Calculated properties

orthorhombic CsAuCuCl3 [#40] was studied in HSE06 hybrid DFT, where its calculated smallest direct gap equals 2.402 eV.
orthorhombic GaAl2Bi3 [#44] was studied in SevenNet-l3i5+D3(BJ) (machine-learned potential), where its formation energy equals 0.14 eV atom⁻¹.
beta-NiZn [#221] (-2.4% uniaxial strain along [001]) was studied in MACE-MPA-0 (machine-learned potential), where its atomic volume equals 12.1 Å^3/atom. When unstrained NiZn (Pm-3m) is measured, the volume is 12.30 Å³/atom (diffraction).
monoclinic CdZn3O4 [#8] (+3.6% biaxial strain in the (001) plane, other dimensions held) was studied in DFT (PBEsol), where its ⟨d_NN⟩ equals 2.037 Å, its shortest Zn–X distance (X in the first shell) equals 1.988 Å and its d_max from Zn to its first coordination shell equals 2.079 Å.